DFT results

PBEsol gives BaPt3ZnAl4 (Cmcm) a theoretical band gap of 0.0 eV.
r2SCAN predicts that ZrSe2S (P2_1/m) has a net moment of 0.0 μB per atom.
r2SCAN predicts that TiRe2Os (Cmcm) has a density of 16.94 g/cm³, an energy above competing phases of 321 meV/atom, a cohesive energy of 7.06 eV/atom and a states at Fermi level of 0.83 per eV per atom.
r2SCAN gives potassium tetraselenoantimonate (R3c) a volume of 33 Å³ per atom. In experiments on K3SbSe4 (R3c), the volume is 31.74 Å³/atom (diffraction).
PBE gives MgNi2Si (Pmmn) an energy of formation of -0.4 eV per atom.
r2SCAN+U gives AgCo2F6 (P1) a density of 4.81 g/cm³ and an energy above competing phases of 32 meV/atom.
r2SCAN+rVV10 gives Lu5AgSe8 (C2/m) a density of 7.54 g/cm³ and a cohesive energy of 5.25 eV/atom.
HSE06 gives rhombohedral barium titanium oxide a theoretical least direct gap of 4.35 eV. Experiment gives BaTiO3 (tetragonal, P4mm) a smallest direct gap of 3.13 eV (single crystal, 298 K, from k^2 extrapolation, optical absorption edge).